First-principles data

Task: estimate the DD-RSH-CAM result for BaHfP2O8 [P-3m1].
Answer: computed E_g (direct) 8.615 eV and median energy of optical excitations 15.91 eV

Q: What does DFT-LDA give for orthorhombic ZnSiN2?
A: The computed E_g (direct) is 3.683 eV.

Q: What does HSE give for ordered Ba0.25Ca0.75S [Cmmm, orthorhombic]?
A: The computed E_g (direct) is 3.242 eV, the modulus of rigidity (Hill average) is 35.38 GPa, the Hill Young's modulus E_H is 87.27 GPa, the Poisson's ratio (Voigt–Reuss–Hill average) is 0.233, the v_L (polycrystal) is 5.703 km/s and the transverse wave speed c_T in a polycrystalline solid is 3.364 km/s.

Q: What does HSE give for Ga5Y3O12 [Ia-3d, cubic]?
A: The computed E_g (direct) is 5.357 eV.
In the lab, it shows an optical gap of 5.93 eV (8 K, host exciton peak).

Task: estimate the HSE12s result for Cu2SrSiS4 [P-42c, tetragonal].
Answer: computed E_g (direct) 2.152 eV
Experiment gives Cu2SrSiS4 (P31) a smallest direct gap of 3.4 eV (powder, diffuse reflectance).

Q: What does HSE06+D3(BJ) give for C5H5Cl3Ti [P21/m, monoclinic] (at 2 GPa)?
A: The computed E_g (direct) is 3.752 eV.

Task: estimate the DFT-LDA result for zinc-blende GaSb [F-43m] (remark: doubtful: the gap is so narrow that the bands may be crossed or inverted).
Answer: computed E_g (direct) 0.039 eV
In the lab, it shows a band gap of 0.72 eV (sphalerite).

Q: What does TASK give for NbMg3N3 [Cmcm, orthorhombic] (remark: doubtful: the gap is so narrow that the bands may be crossed or inverted)?
A: The computed E_g (direct) is 0.085 eV.

Task: estimate the HSE result for Sr3Sb2O8 [R-3m, rhombohedral] (-2% biaxial strain in the (0001) plane).
Answer: computed E_g (direct) 4.462 eV

Task: estimate the RS-DDH result for CuSrSeF [P4/nmm, tetragonal] (-1.5% biaxial strain in the (001) plane).
Answer: computed E_g (direct) 2.667 eV and median energy of optical excitations 7.302 eV
In experiments on CuSrSeF (P4/nmm), the band gap is 2.8 eV (film, UV-vis-NIR optical transmission).

Q: What does HSE06+D3(BJ) give for C10H20N6NiO8S2 [P-1, triclinic] (at 2 GPa) (remark: doubtful: the cell isn't fully relaxed)?
A: The computed E_g (direct) is 3.755 eV.

Q: What does HSE give for La2YBiO4Te2 [Amm2]?
A: The computed E_g (direct) is 2.108 eV.

Task: estimate the r2SCAN0 result for BaLa2O4 [Cmcm] (+0.75% uniaxial strain along [100]).
Answer: computed E_g (direct) 5.111 eV

Q: What does HSE give for GeC2N2Se2 [P-1, triclinic]?
A: The computed E_g (direct) is 2.707 eV.

Task: estimate the r²SCAN result for ordered In0.125Al0.875As0.875P0.125 [Cm, monoclinic] (at 8 GPa).
Answer: computed E_g (direct) 1.606 eV

Task: estimate the HSE result for In5Ga3P4As4 [Cm] (+1% biaxial strain in the (010) plane).
Answer: computed E_g (direct) 0.888 eV, ΔE vs. the undeformed cell 2.902 meV per atom and ⟨σ_∥⟩ (tension positive) 1.661 GPa

Task: estimate the HSE result for ordered MgSe0.1S0.1Te0.8 [C222, orthorhombic].
Answer: computed E_g (direct) 3.059 eV

Q: What does HSE give for PtSCl2 [P-1, triclinic] (-1.2% biaxial strain in the (100) plane)?
A: The computed E_g (direct) is 2.916 eV.

Task: estimate the HSE06+D3 result for CdI2-type SiS2.
Answer: computed E_g (direct) 2.913 eV and m_h* (harmonic average over directions) 0.454 m0

Task: estimate the mBJ result for SnIn2ZnO6 [R3, rhombohedral].
Answer: computed E_g (direct) 3.132 eV

Q: What does DFT-LDA give for Ba2MgSO6 [Fm-3m]?
A: The computed E_g (direct) is 1.775 eV.

Q: What does HSE06+D3 give for body-centered cubic SF6 (at 2 GPa)?
A: The computed E_g (direct) is 9.375 eV.

Q: What does r2SCAN0 give for C2I4O2Pt2 [C2/c] (at 6 GPa)?
A: The computed E_g (direct) is 3.133 eV.

Q: What does HSE give for NiBaO3 [P63mc, hexagonal] (+0.75% biaxial strain in the (0001) plane)?
A: The computed E_g (direct) is 3.170 eV.